{"formula": "CrNbS2Se2", "sg": "No. 156", "case": "on the lattice of CrVS2Se2", "xc": "optB88-vdW", "remark": "doubtful", "near-Fermi-level density of states (DOS, window half-width ≈ 0.2 eV) [states/eV per atom]": 0.515}
{"formula": "211 MAX phase vanadium aluminium carbide", "case": "+3% uniaxial strain along [0001], other dimensions held", "xc": "LDA", "near-Fermi-level density of states (DOS, window half-width ≈ 0.2 eV) [states/eV per atom]": 0.567, "strain energy [meV/atom]": 10.71, "σ (uniaxial, tension positive) [GPa]": 9.700}
{"formula": "zinc indate", "sg": "No. 139", "xc": "r2SCAN", "near-Fermi-level density of states (DOS, window half-width ≈ 0.2 eV) [states/eV per atom]": 0.087}
{"formula": "PdIn", "sg": "Pm-3m", "case": "-2% uniaxial strain along [110]", "xc": "PBEsol", "near-Fermi-level density of states (DOS, window half-width ≈ 0.2 eV) [states/eV per atom]": 0.344, "⟨vF⟩ [10⁵ m/s]": 10.50, "strain energy [meV/atom]": 2.715, "σ (uniaxial, tension positive) [GPa]": -2.037}
{"formula": "BaGe", "sg": "Cmcm", "case": "-1% uniaxial strain along [100]", "xc": "PBE", "near-Fermi-level density of states (DOS, window half-width ≈ 0.2 eV) [states/eV per atom]": 0.345, "⟨vF⟩ [10⁵ m/s]": 3.664, "strain energy [meV/atom]": 0.607, "σ (uniaxial, tension positive) [GPa]": -0.508}
{"formula": "MgFeClBr3", "case": "sheet", "xc": "PBEsol", "near-Fermi-level density of states (DOS, window half-width ≈ 0.2 eV) [states/eV per atom]": 0.664, "spin polarisation in the vicinity of the Fermi level [%]": -100, "largest on-site spin moment [μ_B]": 3.455}
{"formula": "AuCuSn2", "sg": "No. 51", "case": "+1.5% shear strain between [100] and [001]", "xc": "LDA", "near-Fermi-level density of states (DOS, window half-width ≈ 0.2 eV) [states/eV per atom]": 0.339, "strain energy [meV/atom]": 0.601, "shear component of the stress tensor [GPa]": 0.634}
{"formula": "Ni3Al4", "sg": "No. 166", "case": "+6.75% shear strain between [0001] and [1-100]", "xc": "LAK", "near-Fermi-level density of states (DOS, window half-width ≈ 0.2 eV) [states/eV per atom]": 0.540, "strain energy [meV/atom]": 12.79, "shear component of the stress tensor [GPa]": 4.782}
{"formula": "V", "sg": "Im-3m", "case": "at 6 GPa", "xc": "r2SCAN", "near-Fermi-level density of states (DOS, window half-width ≈ 0.2 eV) [states/eV per atom]": 1.607, "⟨vF⟩ [10⁵ m/s]": 4.277}
{"formula": "LaMn2Ge2", "sg": "No. 139", "case": "-1.5% biaxial strain in the (001) plane", "xc": "LDA", "near-Fermi-level density of states (DOS, window half-width ≈ 0.2 eV) [states/eV per atom]": 0.622, "spin polarisation in the vicinity of the Fermi level [%]": 0.65, "largest on-site spin moment [μ_B]": 1.730, "strain energy [meV/atom]": 4.542, "mean in-plane stress σ∥ (positive = tensile) [GPa]": -2.775, "experiment": "unstrained LaMn2Ge2 (ThCr2Si2-type tetragonal, I4/mmm): ordered moment 3.13 μB (for Mn, 28 K, powder neutron diffraction)"}
{"formula": "AuB3Sb3", "sg": "No. 6", "xc": "revPBE", "near-Fermi-level density of states (DOS, window half-width ≈ 0.2 eV) [states/eV per atom]": 0.372}
{"formula": "CoNi3Ge4", "sg": "No. 6", "case": "-3.6% biaxial strain in the (001) plane", "xc": "r2SCAN", "near-Fermi-level density of states (DOS, window half-width ≈ 0.2 eV) [states/eV per atom]": 0.312}
{"formula": "Ti6BSi2", "sg": "No. 189", "case": "+1.6% biaxial strain in the (0001) plane, other dimensions held", "xc": "PBEsol", "near-Fermi-level density of states (DOS, window half-width ≈ 0.2 eV) [states/eV per atom]": 0.644, "strain energy [meV/atom]": 8.592, "mean in-plane stress σ∥ (positive = tensile) [GPa]": 5.853}
{"formula": "AuSn2", "sg": "No. 139", "case": "-1.2% biaxial strain in the (001) plane", "xc": "revPBE", "remark": "doubtful: the k-mesh, or the interpolation on it, may be too coarse", "near-Fermi-level density of states (DOS, window half-width ≈ 0.2 eV) [states/eV per atom]": 0.338, "⟨vF⟩ [10⁵ m/s]": 9.900}
{"formula": "Pt4MgPb", "sg": "No. 187", "case": "at 10 GPa", "xc": "PBEsol", "near-Fermi-level density of states (DOS, window half-width ≈ 0.2 eV) [states/eV per atom]": 0.356}
{"formula": "TiPtSe2Te2", "sg": "Pm", "xc": "r2SCAN+rVV10", "remark": "doubtful", "near-Fermi-level density of states (DOS, window half-width ≈ 0.2 eV) [states/eV per atom]": 0.130}
{"formula": "TiTaC2", "sg": "Pmm2", "xc": "PBE", "near-Fermi-level density of states (DOS, window half-width ≈ 0.2 eV) [states/eV per atom]": 0.820}
{"formula": "Nb2CuAl", "sg": "No. 47", "xc": "r2SCAN", "near-Fermi-level density of states (DOS, window half-width ≈ 0.2 eV) [states/eV per atom]": 0.579}
{"formula": "B1 indium mononitride", "xc": "LDA", "remark": "doubtful", "near-Fermi-level density of states (DOS, window half-width ≈ 0.2 eV) [states/eV per atom]": 0.026}
{"formula": "CoAg2", "sg": "No. 164", "xc": "revPBE", "remark": "not the ground state", "near-Fermi-level density of states (DOS, window half-width ≈ 0.2 eV) [states/eV per atom]": 0.847, "⟨vF⟩ [10⁵ m/s]": 3.894, "spin polarisation in the vicinity of the Fermi level [%]": -67.48, "largest on-site spin moment [μ_B]": 1.764}
{"formula": "AlB3N2Sb2", "sg": "P3m1", "case": "at 1 GPa", "xc": "PBE", "near-Fermi-level density of states (DOS, window half-width ≈ 0.2 eV) [states/eV per atom]": 0.222}
{"formula": "SiSn", "sg": "No. 221", "xc": "SCAN", "near-Fermi-level density of states (DOS, window half-width ≈ 0.2 eV) [states/eV per atom]": 0.519, "⟨vF⟩ [10⁵ m/s]": 13.93}
{"formula": "PbTiCSn", "sg": "Pmm2", "case": "at 2 GPa", "xc": "PBEsol", "near-Fermi-level density of states (DOS, window half-width ≈ 0.2 eV) [states/eV per atom]": 0.571}
{"formula": "TaVN2", "sg": "Amm2", "case": "-0.8% biaxial strain in the (001) plane", "xc": "SCAN", "near-Fermi-level density of states (DOS, window half-width ≈ 0.2 eV) [states/eV per atom]": 0.082}
{"formula": "Mn6IrPd", "sg": "P-6m2", "case": "+1.6% uniaxial strain along [0001], other dimensions held", "xc": "PBE", "near-Fermi-level density of states (DOS, window half-width ≈ 0.2 eV) [states/eV per atom]": 0.811, "strain energy [meV/atom]": 4.957, "σ (uniaxial, tension positive) [GPa]": 8.216}
{"formula": "GeBiSbTe4", "sg": "No. 160", "case": "+1.6% uniaxial strain along [1-100]", "xc": "LDA", "remark": "doubtful", "near-Fermi-level density of states (DOS, window half-width ≈ 0.2 eV) [states/eV per atom]": 0.246}
{"formula": "V2TaWC4", "sg": "No. 12", "xc": "PBEsol", "near-Fermi-level density of states (DOS, window half-width ≈ 0.2 eV) [states/eV per atom]": 0.437}
{"formula": "Mo3Sn", "sg": "P63/mmc", "xc": "PBEsol", "near-Fermi-level density of states (DOS, window half-width ≈ 0.2 eV) [states/eV per atom]": 0.631}
{"formula": "TiMo", "sg": "No. 221", "case": "on the lattice of WMo", "xc": "PBE", "near-Fermi-level density of states (DOS, window half-width ≈ 0.2 eV) [states/eV per atom]": 1.797, "⟨vF⟩ [10⁵ m/s]": 4.056, "direction-averaged Drude plasma frequency [eV]": 8.273, "mean ρ0 × λ over crystal directions [10⁻¹⁶ Ω m²]": 3.731}
{"formula": "Ti4C3", "sg": "No. 160", "case": "+2% uniaxial strain along [0001]", "xc": "LDA", "near-Fermi-level density of states (DOS, window half-width ≈ 0.2 eV) [states/eV per atom]": 0.392}
{"formula": "HfMoCN", "sg": "P3m1", "case": "-1.5% biaxial strain in the (0001) plane", "xc": "PBE", "near-Fermi-level density of states (DOS, window half-width ≈ 0.2 eV) [states/eV per atom]": 0.324, "⟨vF⟩ [10⁵ m/s]": 3.979}
{"formula": "Heusler AuCuZn2", "sg": "Fm-3m", "case": "-1% uniaxial strain along [111]", "xc": "PBEsol+D3(BJ)", "near-Fermi-level density of states (DOS, window half-width ≈ 0.2 eV) [states/eV per atom]": 0.244, "⟨vF⟩ [10⁵ m/s]": 13.63}